DFT results

At the r²SCAN+rVV10 level, SiGe (P-3m1) shows a volume per atom of 21 A^3/atom.
At the PBE level, Mg2PbAsBr3 (P4/mmm) shows a volume per atom of 29 A^3/atom.
At the PBE level, TiNbCo4Al2 (P-4m2) shows a volume per atom of 13 A^3/atom.
According to GFN1-xTB (tight binding), In4PAs3 (Pmm2) has a volume per atom of 28 A^3/atom.
According to MACE-MPA-0 (machine-learned potential), Ba2AlNbO6 (P4/mmm) has a volume per atom of 13 A^3/atom.
According to PBEsol, CaTiMn4Si4 (C2/m) has a volume per atom of 14 A^3/atom.
At the r2SCAN level, MgNiO2 (C2/m) (remark: not the ground state) shows a volume per atom of 9 A^3/atom.
According to PBEsol, SnGeSi2O8 (Immm) (under an applied pressure of 9 GPa) has a volume per atom of 9 A^3/atom.
At the PET-OMAD-S (machine-learned potential) level, ScRuP (P-62m) (biaxially strained by +1% in the (0001) plane) shows a volume per atom of 15 A^3/atom.
At the PBEsol level, LaLuO3 (P3m1) shows a volume per atom of 14 A^3/atom.
At the MACE-MPA-0+D3(BJ) (machine-learned potential) level, HfZr3O8 (Pm) (biaxially strained by -2.4% in the (001) plane) shows a volume per atom of 12 A^3/atom.
Experiment gives GaN (P63mc) a volume of 11.52 Å³/atom (diffraction). At the TPSS level, wurtzite GaN shows a volume per atom of 12 A^3/atom.
At the PBEsol level, Cu4Al3 (C2/m) (biaxially strained by +2% in the (001) plane) shows a volume per atom of 13 A^3/atom.
At the PBE+U level, Ca3Co2TiO8 (P2_1) shows a volume per atom of 12 A^3/atom.
According to LDA, Au3Sn (P-6m2) has a volume per atom of 19 A^3/atom.
In experiments on HfN (Fm-3m), the volume is 11.53 Å³/atom (diffraction). At the PET-OMAD-S (machine-learned potential) level, HfN (P6_3/mmc) (initialized in the NiAs-type phase) shows a volume per atom of 12 A^3/atom.
At the rigid-ion Morse (force field) level, TiGeO4 (Pmn21) shows a volume per atom of 10 A^3/atom.
According to TPSS, CoPtNi2Si4 (Pm) has a volume per atom of 13 A^3/atom.
According to LDA, Ga2SeS (P-6m2) has a volume per atom of 22 A^3/atom.
According to SevenNet-0 (machine-learned potential), Pb2RuGeO6 (I4/m) has a volume per atom of 12 A^3/atom.
At the SevenNet-l3i5 (machine-learned potential) level, Sb2TiFeO6 (Pmm2) (remark: not the ground state) shows a volume per atom of 15 A^3/atom.
At the PET-OMat-S (machine-learned potential) level, WHfO4 (Cmmm) (remark: doubtful: it relaxed to a cell whose proportions differ from the given one's by over 8%) shows a volume per atom of 13 A^3/atom.
At the MACE-MPA-0 (machine-learned potential) level, SnSiGe2 (P3m1) (under uniaxial strain of +3% in the [1-100] direction) shows a volume per atom of 26 A^3/atom.
According to PBE, In5Al3N4P4 (P3m1) (biaxially strained by +2% in the (0001) plane) has a volume per atom of 19 A^3/atom.